Calculated properties

## ZrTi₂S₆ (No. 12)
r²SCAN results
remark: without LO-TO splitting
highest zone-center phonon frequency: 372 cm-1

## ZnGaSe₂ (No. 156)
r2SCAN+D4 results
volume: 23.9 Å³/atom

## Mg₂RuRh (No. 225), wavelength: 633, thickness: 10
GGA-PBEsol results
yellowness b*: 2
chroma C*: 13
share of sunlight that a flat surface absorbs: 27 %
transmittance of daylight through a film 10 nm thick: 46 %
width of the hyperbolic range of photon energy: 0.00 eV
contrast of the reflectance between polarisations at 633 nm: 0 points

## K2HgO2 (I4/mmm)
r2SCAN+rVV10 results
lowest optical vibration: 78 cm⁻¹
highest vibration at Γ, with the longitudinal shift: 702 cm⁻¹
frequency of K in step with its own copies: 141 cm⁻¹

## BaMgSn (No. 129)
LDA results
volume: 30.8 Å³/atom

## ThZn₂Al₂ (No. 139)
r²SCAN results
density: 7.30 g/cm³
cohesive energy: 3.65 eV/atom
states at Fermi level: 0.30 per eV per atom

## Ni₃In₂Se₂ shandite
anisotropic Eliashberg theory in PBEsol results
superconducting temperature by anisotropic Eliashberg theory: 0.0 K

## ScCr₂Ga (No. 225), double counting: following, kelvin: 600
PBEsol+DMFT at 600 K, paramagnetic results
paramagnet's gap by DMFT: 0.0 eV
paramagnet's largest lasting local moment along one axis by DMFT: 3.6 μB
largest instantaneous local moment along one axis by DMFT: 3.81 μB

## RaSr₂Ca (No. 123)
GGA-PBEsol results
density: 3.49 g/cm³
states at Fermi level: 0.95 per eV per atom

## Hg₂AuSbF₆ (No. 146)
r2SCAN+rVV10 results
density: 9.09 g/cm³
energy above competing phases: 39 meV/atom
cohesive energy: 3.14 eV/atom
states at Fermi level: 0.07 per eV per atom

## Li₆Zr₂O₇ (No. 15)
r²SCAN results
volume: 10.4 Å³/atom
observed: volume 10.46 Å³/atom (diffraction)

## SrSb (No. 225)
LDA results
volume: 34.9 Å³/atom

## RaAcPt₂ (No. 11)
anisotropic Eliashberg theory in r2SCAN results
superconducting temperature by anisotropic Eliashberg theory in r2SCAN: 0.0 K

## W4ReP5 (P-6m2)
r²SCAN results
volume: 14.4 Å³/atom

## Cs₂Ca(TeO₃)₂ (No. 166)
r2SCAN+rVV10 results
formation energy: -1.90 eV/atom

## BaPtSi₃ (No. 107)
linear response in PBEsol results
electron-phonon coupling λ: 0.46
observed: electron–phonon coupling constant 0.5 (BaNiSn3 type)

## KPd₂H₄ (No. 139)
r2SCAN+rVV10 results
net magnetic moment: 0.00 μB/atom

## Ac₂Ge₃O₉ (No. 197)
r²SCAN results
electronic permittivity: 3.83
lowest optical vibration at Γ: 81 cm⁻¹
highest vibration at Γ, with the longitudinal shift: 706 cm⁻¹
mean frequency of the polar vibrations: 210 cm⁻¹

## K₂Al₂Sb₂O₇ (No. 164)
HSE results
calculated band gap: 4.45 eV

## HfMoP (No. 189)
phonons alone in r2SCAN, at 300 K results
mean free path of electrons at 300 K in r2SCAN: 6.7 nm

## SrZn₂F₆ (No. 162)
HSE results
calculated band gap: 7.13 eV

## Ag2Al2Te3S (C2)
HSE results
calculated band gap: 2.16 eV

## KLi₃(NO₃)₄ (No. 155)
r²SCAN results
remark: without LO-TO splitting
highest zone-center phonon frequency: 1443 cm-1

## Sr2Nb2O7 (Cmc21)
LDA results
net magnetic moment: 0.00 μB/atom